First-principles data

Q: What does r²SCAN+rVV10 give for the rubidium gold sulfide RbAuS₃ in C2/c, No. 15?
A: The field gradient Vzz (Au) is -55.8 ×10²¹ V/m² and the field gradient's asymmetry (Au) is 0.09.

Task: estimate the r²SCAN+rVV10 result for Rb8Br4Cl3 in C2/m.
Answer: electron density of states mass 0.81 m_e, effective density of conduction states at 300 K 1.8e+19 per cm³, distance to the next conduction band of its spin 0.99 eV, hole mass 3.7 m_e, hole density of states mass 4.4 m_e and effective density of valence states at 300 K 2.3e+20 per cm³

Task: estimate the r²SCAN with HSE06 band edges result for Ce on Mg's site in MgCN2 in R-3m.
Answer: unpaired electrons (charge 0) 2

Q: What does r²SCAN give for the cobalt silicide Co₅Si₃ in P6₃/mcm, No. 193?
A: The permittivity at 633 nm (ε1) is 4.6.

Task: estimate the HSE06+SOC result for electrons in the conduction band of Ba₄P₂O in Cmce, No. 64.
Answer: highest power factor over relaxation time (with a coefficient of at least 100 microvolt per K, 900 K) 16 ×10¹⁰ W/(m K² s)

Task: estimate the r²SCAN with HSE06 band edges result for a Cr_W center in yttrium tungsten nitride YWN₃ in C2/c, No. 15 (growth conditions giving the lowest defect formation energy).
Answer: formation energy with Fermi level at valence band top (charge 0) 1.99 eV, formation energy with Fermi level at valence band top (charge -1) 4.30 eV and formation energy with Fermi level at valence band top (charge -2) 7.08 eV

Q: What does r²SCAN+rVV10 with HSE06 band edges give for PdSe₂ (001)/BaO₂ (001)?
A: The conduction offset (film less substrate) is -2.31 eV.

Task: estimate the r²SCAN+rVV10 with HSE06 band edges result for R-3m Bi2Te2Se(0001) on Cmc21 Ag5SbS4(110) (remark: this method missed its lab check).
Answer: conduction offset (film less substrate) -0.66 eV

Task: estimate the r²SCAN+SOC result for intermetallic V₂Ni₈Pt in C2/m, No. 12.
Answer: orbital moments (spins along [0.03 0 1], V) -0.018 μB, orbital moments (spins along [0.03 0 1], Pt) 0.021 μB and orbital moments (spins along b, Pt) 0.028 μB

Q: What does r²SCAN give for intermetallic PdPt₂Sn₄ in R3̄m, No. 166?
A: The field gradient Vzz (Pt) is -7.32 ×10²¹ V/m² and the field gradient's asymmetry (Pt) is 0.00.

Task: estimate the HSE06+SOC result for the iridium zinc boride Ir₂ZnB₂ in I4/mmm, No. 139.
Answer: undoped Seebeck coefficient (a, 300 K) 18 μV/K, undoped Seebeck coefficient (a, 600 K) 25 μV/K, undoped Seebeck coefficient (a, 900 K) 25 μV/K, undoped Seebeck coefficient (c, 300 K) -20 μV/K, undoped Seebeck coefficient (c, 600 K) -74 μV/K and undoped Seebeck coefficient (c, 900 K) -124 μV/K

Task: estimate the r²SCAN result for intermetallic Ir₂HfGa in P4/mmm, No. 123.
Answer: quadrupole coupling size (Hf) 1191 MHz and highest NQR line (Hf) 255 MHz

Q: What does r²SCAN give for intermetallic La₃Mg₂Rh₃ in P6₃/mcm, No. 193?
A: The quadrupole coupling size (Mg) is 0.705 MHz, the highest NQR line (Mg) is 0.212 MHz, the field gradient Vzz (Rh) is 11.2 ×10²¹ V/m² and the field gradient's asymmetry (Rh) is 0.24.

Q: What does r²SCAN give for MgAl₂SiN₄ in I4̄2m, No. 121?
A: The strongest Raman line efficiency is 7.7 ×10⁻⁹ per cm per sr and the total Raman efficiency is 41 ×10⁻⁹ per cm per sr.

In experiments on Cu3PSe4 (Pmn21), the optical gap is 1.4 eV (at room temperature, by diffuse reflectance, on a powder) and the band gap is 1.35 eV (optical band gap).
Task: estimate the GW (G0W0@r²SCAN) result for enargite-type Cu₃PSe₄.
Answer: calculated least direct gap 0.91 eV, calculated band gap with spin-orbit coupling 0.88 eV and calculated least direct gap with spin-orbit coupling 0.88 eV

Task: estimate the r²SCAN+rVV10 result for C₁₀H₁₀HgI₂N₄ in P1̄, No. 2.
Answer: field gradient Vzz (Hg) -22.2 ×10²¹ V/m², field gradient's asymmetry (Hg) 0.98, quadrupole coupling size (Hg) 207 MHz and highest NQR line (Hg) 119 MHz

Q: What does r²SCAN+SOC give for α-La₂S₃ (remark: The undoped crystal's own electrons and holes change the coefficient by 10 μV/K or more up to 10¹⁸ per cm³ at 900 K, and the second set's often at heavier doping and lower temperature too. Those values hang on the gap, and on giving electrons and holes the same relaxation time. r2SCAN usually makes a gap too narrow. HSE06 gives these bands a gap of 1.68 eV)?
A: The undoped conductivity over relaxation time (600 K) is 2.2e-05 ×10¹⁸ per Ω m s.

Q: What does r²SCAN give for the 197Au Mössbauer spectrum of SrAu in Pnma?
A: The quadrupole splitting (Au) is 1.44 mm/s, the field gradient Vzz (Au) is 12.7 ×10²¹ V/m² and the field gradient's asymmetry (Au) is 0.67.

Q: What does r²SCAN+rVV10 give for monolayer PtTe₂ in contact with Bi (011̄2)?
A: The spacing is 3.266 Å and the change of vacuum level on adding the sheet is 0.426 eV.

Q: What does r²SCAN give for intermetallic AuZn₆Ga₁₂ in R3̄, No. 148?
A: The field gradient Vzz (Au) is 25.5 ×10²¹ V/m², the field gradient's asymmetry (Au) is 0.00, the quadrupole coupling size (Au) is 337 MHz and the highest NQR line (Au) is 169 MHz.

Q: What does r²SCAN give for the 197Au Mössbauer spectrum of SrCaAuGa in Amm2?
A: The quadrupole splitting (Au) is 3.63 mm/s, the field gradient Vzz (Au) is 33.2 ×10²¹ V/m² and the field gradient's asymmetry (Au) is 0.44.

Q: What does r²SCAN+rVV10 with HSE06 band edges give for Cm ScAl3N4(010) [wurtzite (11-20)] on R-3m GeSb2Te4(0001) (remark: this method missed its lab check)?
A: The conduction offset (film less substrate) is 3.37 eV.

Task: estimate the r²SCAN+rVV10 with HSE06 band edges result for monolayer BiOI on Mg(0001) (remark: this method failed a lab check: a barrier's change between two contacts, against spectra).
Answer: electron barrier -0.647 eV

Task: estimate the r²SCAN result for intermetallic NiRuIr₂ in Pmmm, No. 47.
Answer: quadrupole coupling size (Ru) 4.77 MHz, highest NQR line (Ru) 1.38 MHz, field gradient Vzz (Ir) 4.32 ×10²¹ V/m², field gradient's asymmetry (Ir) 0.56, quadrupole coupling size (Ir) 85.2 MHz and highest NQR line (Ir) 44.8 MHz

Task: estimate the r²SCAN result for CdSO4 in Cmcm (at 300 K).
Answer: lattice thermal conductivity 2.6 W/(m K), isotopically pure lattice thermal conductivity 2.7 W/(m K), lattice thermal conductivity in 100 nm grains 2.2 W/(m K), lattice thermal diffusivity 1.2 mm²/s and heat capacity weighted anharmonic linewidth percent of frequency 3.8

Q: What does r²SCAN+SOC give for CaMg2VF8 in Cmmm?
A: The magnetic anisotropy constant is 0.0011 MJ/m³ and the magnetic anisotropy energy is 0.0010 meV per magnetic atom.

Q: What does HSE06+SOC give for the lanthanum bismuth sulfide LaBi₃S₆ in P2₁/m, No. 11?
A: The undoped Seebeck coefficient with scattering by density of states (600 K) is -780 μV/K.

Q: What does r²SCAN+rVV10 with HSE06 band edges give for BaSrTi₂O₆ (100) [perovskite (110)]/BiScO₃ (010)?
A: The valence offset (film less substrate) is -0.25 eV and the conduction offset (film less substrate) is -0.46 eV.

Q: What does r²SCAN+SOC give for intermetallic MnAu₄Zn₂ in I4/mmm, No. 139?
A: The orbital moments (spins along c, Mn) is 0.001 μB and the orbital moments (spins along a, Mn) is -0.018 μB.

Task: estimate the r²SCAN+rVV10 result for C₁₈H₁₀FeN₆Pd in Pnnm, No. 58.
Answer: mean Bader charge (H) 0.10 e

Task: estimate the r²SCAN+rVV10 shifted to the HSE06 gap result for C18H16CoN6O2S2 in P-1.
Answer: onset of direct absorption at 10 per μm 5.25 eV

Q: What does r²SCAN+rVV10 shifted to the HSE06 gap give for the rubidium mercury gallium iodide RbHgGa₂I₈ in P3̄, No. 147?
A: The efficiency of an ideal solar cell 0.5 μm thick by direct absorption is 5.8 %.